Simulation summary

PET-MAD-S 1.6 (machine-learned potential) gives NbPdGe (P4/nmm, no. 129) an average volume per atom of 16.6 A^3/atom.
PET-MAD-S 1.6 (machine-learned potential) gives ZrMoN2 (P-6m2, no. 187) (+1.5% biaxial strain in the (0001) plane) an average volume per atom of 11.4 A^3/atom.
Experimentally, NaBr (Fm-3m) at ambient pressure has a volume of 26.65 Å³/atom (305 K, diffraction). GGA-PBE gives rock-salt NaBr (Fm-3m) (at 6 GPa) an average volume per atom of 22.7 A^3/atom.
PET-MAD-S 1.6 (machine-learned potential) predicts that SrAl4 (I4/mmm, no. 139) (+1.6% biaxial strain in the (100) plane) has an average volume per atom of 22.6 A^3/atom.
r2SCAN+rVV10 predicts that hexagonal GeSb4Te7 (P-3m1) has an average volume per atom of 31.7 A^3/atom.
GGA-PBEsol predicts that Re2MoO9 (P-3m1, no. 164) has an average volume per atom of 13.4 A^3/atom.
GGA-PBE predicts that ScCo6P4 (P-6m2, no. 187) has an average volume per atom of 11.5 A^3/atom.
Experimentally, Li2Se (Fm-3m) has a volume of 18.05 Å³/atom (diffraction). PBE+D3 gives antifluorite lithium selenide an average volume per atom of 17.2 A^3/atom.
When Ag (Fm-3m) is measured, the volume is 16.87 Å³/atom (diffraction). GGA-PBE gives 3C-silver (remark: doubtful) an average volume per atom of 17.8 A^3/atom.
SevenNet-0 (machine-learned potential) gives ordered Zn0.8Cd0.2S (I-4m2, no. 119) an average volume per atom of 21.3 A^3/atom.
GGA-PBEsol predicts that ordered Sn0.25Si0.75 (Pmn21, no. 31) has an average volume per atom of 23.2 A^3/atom.
GGA-PBE predicts that Li4RuIrO6 (C2, no. 5) has an average volume per atom of 9.2 A^3/atom.
DFT-LDA predicts that ordered CdS0.5Se0.5 (P1, no. 1) has an average volume per atom of 25.9 A^3/atom.
PW91 gives Na4Au2CTe (Amm2, no. 38) an average volume per atom of 24.6 A^3/atom.
In the lab, ZnCl2 (P21/c) shows a volume of 25.33 Å³/atom (diffraction). rVV10 gives ZnCl2 (R-3m) an average volume per atom of 21.6 A^3/atom.
EAM (force field) gives B2 cobalt aluminide (at 6 GPa) an average volume per atom of 10.6 A^3/atom.
rev-vdW-DF2 predicts that ordered GeS0.25Se0.5Te0.25 (Pm, no. 6) (-2% uniaxial strain along [100]) has an average volume per atom of 24.1 A^3/atom.
PET-MAD-S 1.6 (machine-learned potential) predicts that ordered Si0.5Ge0.5C7 (Imm2, no. 44) has an average volume per atom of 7.0 A^3/atom.
PET-MAD-S 1.6 (machine-learned potential) gives Pb3C2Ge (I-4m2, no. 119) an average volume per atom of 22.9 A^3/atom.
r²SCAN gives WMo2N3 (Cmc21, no. 36) an average volume per atom of 10.0 A^3/atom.
Experimentally, CsCl (Pm-3m) has a volume of 35.04 Å³/atom (diffraction). PET-OMAD-S+D3(BJ) (machine-learned potential) gives alpha-CsCl (Pm-3m) an average volume per atom of 31.5 A^3/atom.
Experimentally, unstrained Al (Fm-3m) has a volume of 16.60 Å³/atom (diffraction). r²SCAN predicts that hexagonal close-packed aluminum (+0.5% biaxial strain in the (0001) plane) has an average volume per atom of 16.0 A^3/atom.
GGA-PBEsol predicts that RbAsF6 (R-3) has an average volume per atom of 16.7 A^3/atom.
PET-OMAD-S (machine-learned potential) gives Hf3Al3C5 (P63/mmc, no. 194) (-1% biaxial strain in the (0001) plane) an average volume per atom of 11.6 A^3/atom.
SCAN predicts that InAl5N6 (P3m1, no. 156) (at 10 GPa) has an average volume per atom of 10.7 A^3/atom.
Measurements on Li5SbO5 (C2/m) find a volume of 9.64 Å³/atom (diffraction). SevenNet-l3i5 (machine-learned potential) gives Li5SbO5 (C2/m, no. 12) an average volume per atom of 10.1 A^3/atom.
MACE-MPA-0 (machine-learned potential) predicts that Mg2CdHg2Se5 (I-4m2) has an average volume per atom of 29.3 A^3/atom.
r²SCAN gives ordered Hf1.5Zr0.5CN (I4/mmm, no. 139) (-2.25% biaxial strain in the (001) plane) an average volume per atom of 11.7 A^3/atom.
Experimentally, unstrained Cs2SnI6 (Fm-3m) has a volume of 43.67 Å³/atom (293 K, diffraction). r²SCAN gives cesium tin(IV) iodide double perovskite (-1% uniaxial strain along [001]) an average volume per atom of 46.0 A^3/atom.
Experiment gives unstrained MgAl2O4 (Fd-3m) a volume of 9.87 Å³/atom (diffraction). PET-OMat-S (machine-learned potential) gives MgAl2O4 spinel (Fd-3m) (-0.5% biaxial strain in the (001) plane) an average volume per atom of 9.7 A^3/atom.
Experiment gives unstrained NiFe (P4/mmm) a volume of 11.49 Å³/atom (diffraction). GGA-PBEsol gives L10 NiFe (P4/mmm, no. 123) (-4.5% biaxial strain in the (001) plane) an average volume per atom of 10.2 A^3/atom.
In the lab, NaS (R-3m) at ambient pressure shows a volume of 26.23 Å³/atom (diffraction). DFT-LDA predicts that alpha-sodium disulfide (P-62m, no. 189) (at 1 GPa) has an average volume per atom of 20.5 A^3/atom.